DFT results

mBEEF run on Zr2Hf4SeS (Amm2, orthorhombic) finished: density of states within about 0.4 eV of the Fermi level = 0.549 states/eV per atom
PET-OMat-S (machine-learned potential) run on CoPtNi5 (R3m, rhombohedral), (11-20) face, 5.1 Å film finished: surface energy = 2.3 J/m2
HSE06 run on Pt5PdZn2 (Pbam, orthorhombic), neutral point defect Zn_Pt (site 3 of 3), 32-atom cell, from the pure elements (remark: doubtful: it includes the strain energy of another functional's geometry) finished: formation energy = -0.9 eV
HSE06 run on V4Pd5 (I4/mmm, tetragonal), (001) face, 3.7 Å film (remark: doubtful: it includes the strain energy of another functional's geometry) finished: surface energy = 1.7 J/m2
r²SCAN run on TiMnO4 (I-4m2, tetragonal), (100) face, 5.6 Å film finished: electron affinity = 5.8 eV
HSE12 run on MgPt5Pd2 (I4/mmm, tetragonal), (100) face, 9.7 Å film (remark: doubtful: it includes the strain energy of another functional's geometry) finished: surface energy = 1.9 J/m2
HSE06 run on Tl2ReCl6 (Fm-3m), Pb substituting for Tl, 1 in 8 (remark: not the ground state; doubtful: the cell's symmetry or starting geometry may have kept it from a lower structure) finished: calculated widest gap near the Fermi level = 2.278 eV, calculated gap between filled and empty levels = 0.000 eV
HSE06 run on Yb2Pd3Ir (R-3m, rhombohedral) (remark: doubtful: it includes the strain energy of another functional's geometry) finished: energy of mixing from YbIr2 and YbPd2 in the Fd-3m structure = 63.86 meV/atom
HSE06 run on SrMg2Au (Cmcm, orthorhombic), (110) face, 12.3 Å film finished: work function = 3.4 eV
r²SCAN run on GdRuSi (P4/nmm), (100) surface, 6.3 Å film finished: magnetic moment = 2.4 μB/atom
HISS run on NaCaCrH6 (F-43m, cubic) finished: calculated widest gap near the Fermi level = 4.889 eV, calculated gap between filled and empty levels = 4.889 eV, largest spin moment on one atom = 2.288 μB
BEEF-vdW run on NaCuBrI (P3m1), (11-20) surface, 10.8 Å film finished: ionization potential = 4.9 eV
PBEsol+D3(BJ) run on Ga3Al2NP4 (Cm, monoclinic), (010) face, 3.7 Å film finished: ionization potential = 5.8 eV
r2SCAN+rVV10 run on Ta3WSTe7 (Cm, monoclinic) finished: volume = 26 Å³/atom
r2SCAN+SOC run on Ba2F5 (Ibam), S substituting for F (site 2 of 3), 1 in 20 (remark: doubtful: the average over energy may be far from the value at the Fermi level itself, and can even change the other way) finished: density of states within about 0.4 eV of the Fermi level = 0.118 states/eV per atom
r²SCAN run on CaAuIn (Pnma, orthorhombic), (100) face, 10.9 Å film finished: surface energy = 0.9 J/m2
DSH run on CsLiTlBi (R3m, rhombohedral), point defect Sb_Bi, 1 in 8 finished: calculated widest gap near the Fermi level = 0.771 eV, calculated gap between filled and empty levels = 0.771 eV
HSE06 run on Zr2Pt3PdSi4 (P-4m2, tetragonal), neutral point defect Pd_i, 40-atom cell, from the pure elements (remark: doubtful: it includes the strain energy of another functional's geometry) finished: formation energy = 2.0 eV
HSE06 run on TaNbMoRh (F-43m, cubic), neutral point defect Rh_Nb, 32-atom cell finished: density of states within about 0.4 eV of the Fermi level = 0.571 states/eV per atom
r²SCAN run on BaLaPd2P2 (P-3m1, trigonal), (11-20) face, 8.4 Å film finished: calculated band gap = 0.0 eV
HSE06 run on Sr2Fe2OSe2F2 (I4/mmm), neutral Sr vacancy, 36-atom cell, from the pure elements (remark: doubtful: it includes the strain energy of another functional's geometry) finished: formation energy = 6.7 eV
vdW-DF-cx run on Ag6InGa8 (R-3, rhombohedral) (remark: doubtful) finished: density of states within about 0.4 eV of the Fermi level = 0.278 states/eV per atom
PBEsol+DMFT run on TaIrCoAl (R3m, rhombohedral), point defect Cd_Al, 1 in 8 finished: largest lasting moment of a d shell in the paramagnet = 1.555 μB, largest instantaneous moment of a d shell = 1.874 μB
optB88-vdW run on Mg2YPd4Al (R-3m), (11-20) surface, 11.3 Å film finished: work function = 4.0 eV
r²SCAN run on MgLa2 (P4/mmm, tetragonal), (110) face, 10.6 Å film finished: work function = 3.0 eV
HSE06 run on Rb2CuAuO4 (Amm2, orthorhombic) finished: volume = 21 Å³/atom
PBEsol run on B1 cobalt monocarbide finished: Poisson's ratio (Hill average) = 0.396, longitudinal speed of sound in a polycrystal = 7.652 km/s, transverse speed of sound in a polycrystal = 3.181 km/s, elastic Debye temperature = 541.1 K
HSE06+D3 run on Mg2NiBr6 (C2/m, monoclinic), 2D slab, 2 layers finished: cleavage energy = 0.2 J/m2
r²SCAN run on RhPdZnGa (F-43m, cubic) finished: lattice constant a = 6.032 Å, density = 10.43 g/cm³, mean distance to the nearest neighbour = 2.612 Å, shortest distance between two atoms = 2.612 Å
OFR2 run on double perovskite Ba2YOsO6 (remark: not the ground state) finished: largest spin moment on one atom = 1.939 μB [expt.: ordered moment 1.65 μB (for Os, at 3.5 K, by neutron diffraction, on a powder)]
HSE06 run on monoclinic fergusonite lutetium orthoniobate finished: volume = 12 Å³/atom
v2-sregTM run on Y2HfGa2 (P4/mbm), (100) surface, 14.5 Å film finished: calculated band gap = 0.0 eV